DFT results

When hole transport in silver fluoride [P6$_3$/mmc] is calculated with HSE06+SOC, the Seebeck coefficient α for a doping density of 1e+18/cm³ at 900 K is 857 μV K⁻¹, the Seebeck coefficient α for a doping density of 1e+19/cm³ at 900 K is 675 μV K⁻¹, the Seebeck coefficient α for a doping density of 1e+20/cm³ at 900 K is 477 μV K⁻¹ and the Seebeck coefficient α for a doping density of 1e+21/cm³ at 900 K is 280 μV K⁻¹.
We ran r2SCAN+rVV10 on Ag$_3$Bi$_3$MnSe$_8$ [R$\bar{3}$m] and found that its one-dimensional rms displacement of Ag atoms at 0 K is 0.048 Å, its one-dimensional rms displacement of Bi atoms at 0 K is 0.037 Å, its one-dimensional rms displacement of Mn atoms at 0 K is 0.047 Å and its one-dimensional rms displacement of Se atoms at 0 K is 0.048 Å.
When ZrTi$_2$N$_4$ [Cmcm] is calculated with HSE06+SOC, the σ$_{cc}$/τ at zero doping and T = 300 K is 15 ×10¹⁸ per Ω m s, the σ$_{cc}$/τ at zero doping and T = 600 K is 18 ×10¹⁸ per Ω m s and the σ$_{cc}$/τ at zero doping and T = 900 K is 21 ×10¹⁸ per Ω m s.
We ran r2SCAN+SOC on NiSiTe [Pca2$_1$] (remark: The undoped crystal's own electrons and holes change the coefficient by 10 μV/K or more up to 10²¹ per cm³ at 300 K, up to 10²¹ at 600 K and up to 10²¹ at 900 K, and the second set's often at heavier doping and lower temperature too. Those values hang on the overlap, and on giving electrons and holes the same relaxation time. r2SCAN can close a real gap. HSE06 gives these bands no gap) and found that its intrinsic electrical conductivity divided by the relaxation time at room temperature is 44 ×10¹⁸ per Ω m s, its intrinsic electrical conductivity divided by the relaxation time at 600 K is 49 ×10¹⁸ per Ω m s and its intrinsic electrical conductivity divided by the relaxation time at 900 K is 56 ×10¹⁸ per Ω m s.
When electrons in GeO [Pbcm] is calculated with HSE06+SOC, the Seebeck coefficient α for a doping density of 1e+18/cm³ at 900 K is -678 μV K⁻¹, the Seebeck coefficient α for a doping density of 1e+19/cm³ at 900 K is -480 μV K⁻¹, the Seebeck coefficient α for a doping density of 1e+20/cm³ at 900 K is -286 μV K⁻¹ and the Seebeck coefficient α for a doping density of 1e+21/cm³ at 900 K is -122 μV K⁻¹.
When molybdenum trioxide [Pna2$_1$] (evaluated at temperature T = 300 K) is calculated with r2SCAN, the intragranular κ$_{lat}$ along the a axis (grain size 100 nm) is 3.6 W m-1 K-1, the lattice thermal conductivity κ$_L$ of an individual 100 nm crystallite along the b axis is 3.1 W m-1 K-1 and the intragranular κ$_{lat}$ along the c axis (grain size 100 nm) is 6.3 W m-1 K-1.
We ran r2SCAN on NaCu2NbS4 [Ama2] and found that its cell volume per atom is 23.9 Å3/atom. Measurements on it find a volume of 23.40 Å³/atom (150 K, diffraction).
We ran r2SCAN on Nb4CuSi [P4/mcc] and found that its resistivity ρ at 300 K is 73.0 micro-ohm cm.
When hafnium oxide [Pmn2$_1$] (evaluated at temperature T = 600 K) is calculated with r2SCAN, the heat-carrier mean free path (median) is 18 nm, the median phonon group velocity (heat-carrying modes) is 3.2 km/s and the median phonon lifetime (heat-carrying modes) is 5.4 ps.
We ran r2SCAN+rVV10 and r2SCAN on BaBi$_2$F$_{12}$ [P1] (remark: signs depend on the cell's orientation) and found that its piezoelectric modulus e$_{11}$ is -0.15 C/m², its piezoelectric modulus e$_{12}$ is -0.07 C/m², its piezoelectric modulus e$_{13}$ is 0.13 C/m², its piezoelectric modulus e$_{14}$ is -0.12 C/m², its piezoelectric modulus e$_{15}$ is -0.15 C/m² and its piezoelectric modulus e$_{16}$ is -0.10 C/m².
We ran r2SCAN on Nb$_2$Ru$_3$Si$_2$ [R3m] and found that its maximum longitudinal piezoelectric modulus e is 0.77 C/m², its maximum longitudinal piezoelectric strain coefficient is 3.2 pC/N, its highest shear-mode piezoelectric charge coefficient is 5.0 pC/N, its absolute value of the hydrostatic piezoelectric charge coefficient is 0.8 pC/N, its piezoelectric voltage constant g$_{33}$ maximized over crystal orientation is 7.3 mV m/N and its max. thickness-mode k² is 0.4 %.
When Ag7ScF12 [R-3] is calculated with r2SCAN (remark: may be too low, without LO-TO splitting), the frequency of the highest phonon mode is 495 1/cm.
When conduction electrons in BaMg$_2$Se$_3$ [Immm] is calculated with r2SCAN+SOC, the Seebeck coefficient α for a doping density of 1e+18/cm³ at 600 K is -478 μV K⁻¹, the Seebeck coefficient α for a doping density of 1e+19/cm³ at 600 K is -284 μV K⁻¹ and the Seebeck coefficient α for a doping density of 1e+20/cm³ at 600 K is -114 μV K⁻¹.
We ran r2SCAN on olivine-type Mg$_2$SnS$_4$ and found that its frequency of the most intense Raman mode is 354 1/cm, its area percentage of the strongest Raman peak is 58, its scattering efficiency of the strongest Raman-active phonon is 1900 ×10⁻⁹ per cm per sr, its total Raman scattering efficiency is 3200 ×10⁻⁹ per cm per sr and its mean ε$_∞$ is 5.08.
When HgBeS$_2$ [Pna2$_1$] (evaluated at temperature T = 600 K) is calculated with r2SCAN, the lattice thermal conductivity (k$_L$) is 0.98 W m-1 K-1, the isotopically pure lattice thermal conductivity is 0.98 W m-1 K-1, the lattice thermal conductivity at a crystallite size of 100 nm is 0.82 W m-1 K-1, the thermal diffusivity due to phonons is 0.48 mm²/s, the C$_V$/V is 2.05 MJ/(m³ K) and the heat-capacity-weighted anharmonic linewidth (% of frequency) is 6.2.
When Zn$_2$SnSiN$_4$ [Pmn2$_1$] (evaluated at temperature T = 600 K) is calculated with r2SCAN, the frequency at 50% cumulative lattice thermal conductivity for 100 nm grains is 89 1/cm and the frequency at 90% cumulative lattice thermal conductivity for 100 nm grains is 155 1/cm.
We ran r2SCAN on Ba$_2$Ca$_2$SbAsO [I4mm] and found that its n (E ⊥ c) is 2.879 and its refractive index for light polarized along the c axis is 2.598.
We ran r2SCAN on magnesium tungstate [P2/c] and found that its vibrational frequency with the highest IR intensity is 657 1/cm, its intensity of the strongest IR band is 1099 km/mol, its ΣI_IR is 5605 km/mol and its highest LO frequency of the IR-active modes is 929 1/cm.
When Cs$_2$TiGe$_3$O$_9$ [P6$_3$/m] is calculated with r2SCAN, the frequency of the highest phonon mode is 954 1/cm, the first moment of the normalized phonon density of states is 356 1/cm, the Debye temp. (from avg. phonon frequency) is 682 K, the widest gap in the phonon density of states is 180 1/cm, the zero-point energy is 66.1 meV atom⁻¹ and the mass-specific isochoric heat capacity at 298 K is 0.421 J g⁻¹ K⁻¹.
When conduction electrons in K$_2$P$_3$ [Fmmm] is calculated with r2SCAN+SOC (remark: The undoped crystal's own electrons and holes change the coefficient by 10 μV/K or more up to 10¹⁸ per cm³ at 900 K, and the second set's often at heavier doping and lower temperature too. Those values hang on the gap, and on giving electrons and holes the same relaxation time. r2SCAN usually makes a gap too narrow. HSE06 gives these bands a gap of 1.28 eV), the Seebeck coefficient α for a doping density of 1e+18/cm³ at 900 K is -467 μV K⁻¹, the Seebeck coefficient α for a doping density of 1e+19/cm³ at 900 K is -462 μV K⁻¹, the Seebeck coefficient α for a doping density of 1e+20/cm³ at 900 K is -278 μV K⁻¹ and the Seebeck coefficient α for a doping density of 1e+21/cm³ at 900 K is -144 μV K⁻¹.
When V$_4$Co$_5$As$_5$ [I$\bar{4}$] (evaluated at temperature T = 600 K) is calculated with r2SCAN, the frequency at 50% cumulative lattice thermal conductivity for 100 nm grains is 94 1/cm and the frequency at 90% cumulative lattice thermal conductivity for 100 nm grains is 203 1/cm.
When Sc2Se3 [P21/m] is calculated with r2SCAN+rVV10, the average on-site force constant of Sc is 128 N/m and the average on-site force constant of Se is 108 N/m.
When Ba$_2$NiTe$_4$O$_{10}$Cl$_2$ [P$\bar{1}$] (evaluated at temperature T = 300 K) is calculated with r2SCAN+U, the lattice thermal conductivity (k$_L$) is 1.7 W m-1 K-1, the isotopically pure lattice thermal conductivity is 1.7 W m-1 K-1, the lattice thermal conductivity at a crystallite size of 100 nm is 1.4 W m-1 K-1, the thermal diffusivity due to phonons is 0.94 mm²/s, the C$_V$/V is 1.83 MJ/(m³ K) and the heat-capacity-weighted anharmonic linewidth (% of frequency) is 3.0.
When GePN$_3$ [P2$_1$] (evaluated at temperature T = 300 K) is calculated with r2SCAN, the 3rd-order/2nd-order force ratio in percent for thermal displacements with classical statistics is 12, the 100 × τ$_{4ph}$⁻¹/τ$_{total}$⁻¹ for heat-carrying modes is 3 and the coherences' conductivity κ$_C$ as a percentage of total lattice thermal conductivity is 0.00.